DFT results

Q: What does HSE give for V₆PtMg intermetallic (No. 200) (remark: doubtful: it includes the strain energy of another functional's geometry)?
A: The formation energy is -0.07 eV per atom.

Task: estimate the r²SCAN result for Ga5P3Sb2 (I-4m2).
Answer: harmonic average of the effective mass of holes over crystal directions 0.157 mₑ

Q: What does GGA-PBEsol give for Sc₃Ru₃BP₂ (No. 189)?
A: The elastic tensor component C33 is 252.4 GPa, the elastic tensor component C44 is 135.8 GPa, the ν_H is 0.245, the polycrystalline P-wave velocity is 7.131 km/s, the v_t (polycrystal) is 4.142 km/s and the Θ_D (elastic) is 571.3 K.

Task: estimate the GGA-PBEsol result for SiGe₃O₈ (No. 81) ((001)-plane biaxial strain: -2.4%).
Answer: volume per atom 15.3 Å³ per atom

Task: estimate the MACE-MPA-0 (machine-learned potential) result for A15 Nb₃Ir (remark: without LO-TO splitting).
Answer: highest-frequency Γ mode without LO–TO splitting 242 cm^-1

Task: estimate the HSE result for ZnIn₂ intermetallic (No. 140) (lattice fixed to that of AgIn₂).
Answer: DOS within ~0.2 eV of E_F 0.377 states/eV per atom

Q: What does SCAN+rVV10 give for Rb₂ZnCl₂Br₂ (No. 139)?
A: The formation energy is -1.82 eV per atom.

Task: estimate the r2SCAN+D4 result for GaAlB₃N₅ (No. 160) ((0001)-plane biaxial strain: +1.5%) (remark: without LO-TO splitting).
Answer: highest-frequency Γ mode without LO–TO splitting 1237 cm^-1

Q: What does GGA-PBEsol give for the lanthanum platinum germanide LaPtGe₃ (No. 107) (remark: without LO-TO splitting)?
A: The highest-frequency Γ mode without LO–TO splitting is 241 cm^-1.

Task: estimate the r²SCAN result for the sodium magnesium aluminum telluride NaMg₂AlTe₄ (No. 121) (at p = 1.5 GPa) (remark: doubtful: it relaxed to a cell whose proportions differ from the given one's by over 8%).
Answer: volume per atom 32.5 Å³ per atom

Task: estimate the HSE result for the potassium barium bismuth antimonide K₂Ba₂BiSb (No. 115).
Answer: calculated E_g (direct) 1.467 eV

Q: What does r2SCAN+D3(BJ)-ATM give for TaWSe3Te (P3m1)?
A: The formation energy is -0.59 eV per atom.

Q: What does MACE-MPA-0 (machine-learned potential) give for InGaTe2 (I4/mcm)?
A: The volume per atom is 31.4 Å³ per atom.

Q: What does r2SCAN+SOC give for CsCl-type VRu?
A: The DOS within ~0.4 eV of E_F is 1.568 states/eV per atom.

Q: What does GGA-PBEsol give for Pb₄SeTe₃ (No. 123)?
A: The lowest zone-center optical phonon frequency (negative if imaginary) is -33.93 cm^-1.

Q: What does TM give for 2H-silicon carbide (under +4.5% shear between [11̄00] and [112̄0])?
A: The calculated bandgap is 1.93 eV.
When unstrained SiC (2H, P63mc) is measured, the band gap is 3.2 eV.

Task: estimate the DD-r2SCANH result for calcium telluride (CaTe) (No. 194) (uniaxially strained by +1.5% along [11̄00]).
Answer: calculated E_g (direct) 3.262 eV

Task: estimate the optPBE-vdW result for Sn₃TeSe₅ (No. 146) (remark: without LO-TO splitting).
Answer: highest-frequency Γ mode without LO–TO splitting 221 cm^-1

Task: estimate the WC result for Nb₃VCN₂ (No. 71).
Answer: DOS within ~0.2 eV of E_F 0.550 states/eV per atom

Q: What does HISS give for CsCl-type ScCo?
A: The volume per atom is 17.0 Å³ per atom.
As measured, ScCo (Pm-3m) has a volume of 15.55 Å³/atom (diffraction).

Q: What does r²SCAN give for the lanthanum iron zinc oxide La₂FeZnO₆ (No. 148) (at p = 10 GPa)?
A: The DOS within ~0.2 eV of E_F is 0.132 states/eV per atom, the spin polarization near E_F is 99.97 % and the largest on-site spin moment is 3.396 μ_B.

Q: What does r²SCAN give for delafossite silver aluminum oxide (No. 166) (under +1.5% shear between [0001] and [112̄0])?
A: The mean nearest-neighbor separation is 1.965 Å, the minimum first-shell distance around Al is 1.917 Å and the longest Al bond length in the first coordination shell is 1.918 Å.

Q: What does r²SCAN give for the magnesium cadmium zinc oxide Mg₄CdZnO₆ (No. 164)?
A: The formation energy is -2.46 eV per atom.

Q: What does r²SCAN give for Ga₆AlAsSb₆ (No. 44)?
A: The lowest zone-center optical phonon frequency (negative if imaginary) is 41.01 cm^-1.

Q: What does r²SCAN give for SnGe₃Te₄ (No. 221)?
A: The highest zone-center phonon frequency of the computed cell is 112.5 cm^-1.

Q: What does r²SCAN give for zinc blende gallium antimonide (No. 216) ((110)-plane biaxial strain: -3%)?
A: The elastic strain energy is 19.90 meV atom⁻¹ and the half-trace of the in-plane stress tensor (compression negative) is -3.789 GPa.

Q: What does GAM give for CdB₂PbO₆ (No. 148)?
A: The relative permittivity ε_r (electronic contribution, averaged over directions) is 4.217, the n_avg (long-wavelength limit, mean over directions) is 2.054 and the optical anisotropy Δn (n_e − n_o) is -0.257.

Task: estimate the DD-PBE0 result for RbAcTe2 (P63/mmc) (on the lattice of CsAcTe2).
Answer: calculated E_g (direct) 3.451 eV

Q: What does PET-OMat-S (machine-learned potential) give for HfPb2GeO8 (Cmm2)?
A: The volume per atom is 12.9 Å³ per atom.

Q: What does PET-OMAD-S (machine-learned potential) give for B₅N₃PAs (No. 44)?
A: The isotropic shear modulus μ (Hill approximation) is 178.8 GPa, the modulus of elasticity (Hill average) is 432.0 GPa, the ν_H is 0.208, the empirical-model Hv is 27.00 GPa, the polycrystalline P-wave velocity is 10.92 km/s and the v_t (polycrystal) is 6.631 km/s.

Task: estimate the HSE result for LuScAsTe (No. 160).
Answer: DOS within ~0.2 eV of E_F 0.413 states/eV per atom and ⟨v_F⟩ 4.643 10⁵ m/s

Q: What does GGA-PBEsol give for WNi4 (I4/m) (+2% uniaxial strain along [100])?
A: The volume per atom is 11.3 Å³ per atom.
When unstrained WNi4 (I4/m) is measured, the volume is 11.67 Å³/atom (diffraction).